Simulation summary

UPt2Si2 (P4/nmm) / r2SCAN meta-GGA / maximum on-site magnetic moment: 2.45 μB / magnetization: 0.00 T / abs((N_↑ − N_↓)/(N_↑ + N_↓)) at E$_{F}$: 0.0 % / lowest energy among non-FM spin configurations, referenced to FM: -83 meV per magnetic atom [lab value: ordered moment = 1.67 μB (for U)]
SrSiF6 (R-3m) / r2SCAN+rVV10 / modulus of rigidity (G): 37 GPa / Young's modulus E: 95 GPa
monoclinic Cs$_{2}$Cu$_{4}$ClF$_{11}$ (C2) / r2SCAN meta-GGA / decomposition energy (negative if stable): 20 meV atom⁻¹
tetragonal Li$_{5}$Yb$_{2}$Bi$_{2}$As (I4mm) / r2SCAN+rVV10 / K$_{0}$: 39 GPa
monoclinic lanthanum diselenide (LaSe$_{2}$) (P2$_{1}$/c) / HSE06 hybrid DFT / calculated E$_{g}$: 0.7 eV [lab value: LaSe2 (P21/c): band gap = 1.06 eV (film, optical transmission)]
La3MgO (Pm-3m) / r2SCAN meta-GGA / calculated E$_{g}$: 0.0 eV
orthorhombic Sr$_{4}$FeO$_{5}$ (Pmn2$_{1}$) / r2SCAN+U / ΔH$_{f}$: -2.7 eV/atom
trigonal Li$_{6}$LaGe$_{2}$ (P$\bar{3}$m1) / r2SCAN+rVV10 (remark: the magnetic order is undecided) / net spin moment: 0.1 μB per atom